tetragonal VRu3Si2 in No. 123 was studied in DFT-HSE06 (remark: doubtful), where its net moment equals 0.20 μB per atom. Within DFT-PBEsol, the (001) surface plane of tetragonal Pt2Ni in No. 139 (11.0 Å film) is found to have a net moment of 0.52 μB per atom. The (110) surface plane of tetragonal Mn2CoAl in No. 99 (8.0 Å film) was studied in DFT-PBEsol (remark: doubtful: a reported test of magnetic order or of stability may not show what is said of it), where its net moment equals 0.35 μB per atom. Within BLYP+U, the (110) surface plane of monoclinic Mn2As2O7 in No. 12 (5.2 Å film) (remark: not the ground state) is found to have a net moment of 0.91 μB per atom. Within HLE16, the (110) surface plane of monoclinic Ag2MnCr2S6 in No. 12 (10.1 Å film) is found to have a net moment of 0.82 μB per atom. Within vdW-DF-cx, the (100) surface plane of orthorhombic MnFe3Co2 in No. 65 (7.9 Å film) is found to have a net moment of 2.40 μB per atom. Within DFT-HSE06, orthorhombic FeRh2Al8 in No. 71 (remark: not the ground state) is found to have a net moment of 0.13 μB per atom. Within DFT-r2SCAN, cubic Rb2RuI6 in No. 225 is found to have a net moment of 0.22 μB per atom. The (0001) surface plane of hexagonal MgNi3 in No. 194 (4.1 Å film) was studied in SOGGA (remark: doubtful), where its net moment equals 0.38 μB per atom. Within optPBE-vdW, hexagonal CmCl3 in No. 176 is found to have a net moment of 1.75 μB per atom. Experimentally, MnCo2Ge (Fm-3m) has a saturation moment per atom of 1.25 μB (polycrystal, 4.2 K, magnetisation at 70 kOe). Within rev-vdW-DF2, MnCo2Ge in I4/mmm is found to have a net moment of 1.25 μB per atom. Within DFT-PBEsol, the (110) surface plane of tetragonal V2FeNiSn2 in No. 122 (6.1 Å film) (remark: doubtful) is found to have a net moment of 0.23 μB per atom. Within DFT-PBEsol, the (100) surface of ThCr2Si2-type ErFe2Ge2 in I4/mmm (5.9 Å film) (remark: doubtful) is found to have a net moment of 0.55 μB per atom. Within mBEEF, trigonal KCrS2 in No. 164 is found to have a net moment of 0.75 μB per atom. The (101) surface of Mn3B2 in P4/mbm (5.1 Å film) was studied in DFT-HSE06, where its net moment equals 1.81 μB per atom. The (11-20) surface plane of hexagonal Ta2MoCrN4 in No. 187 (5.7 Å film) was studied in DFT-r2SCAN, where its net moment equals 0.43 μB per atom. Within r2SCAN+rVV10, cubic BaMnIn3 in No. 221 is found to have a net moment of 0.37 μB per atom. The (110) surface plane of cubic HfNbMn2 in No. 225 (8.7 Å film) was studied in DFT-PBEsol, where its net moment equals 0.47 μB per atom. The (110) surface plane of monoclinic Mg2Cr2O7 in No. 12 (9.9 Å film) was studied in DFT-PBEsol, where its net moment equals 0.18 μB per atom. Within DFT-r2SCAN, the (0001) surface plane of hexagonal NpI3 in No. 176 (9.1 Å film) (remark: not the ground state) is found to have a net moment of 1.00 μB per atom. Within DFT (LDA), a (0001)-cut slab of Mn2Ga2Si (about 10 Å thick (on the ordered crystal's own axes), with In for the outermost Ga) is found to have a net moment of 0.86 μB per atom. Within DFT-PBEsol, Fe3Ni3Pd2 in Cmmm is found to have a net moment of 1.38 μB per atom. Within DFT-HSE06, MnPdPtO6 in P312 is found to have a net moment of 0.33 μB per atom. The (10-10) surface of Co2Ag in P-3m1 (9.1 Å film) was studied in DFT-HSE06 (remark: doubtful: the cells may be in different spin or electronic states, so their differences needn't come from the stated change), where its net moment equals 1.31 μB per atom.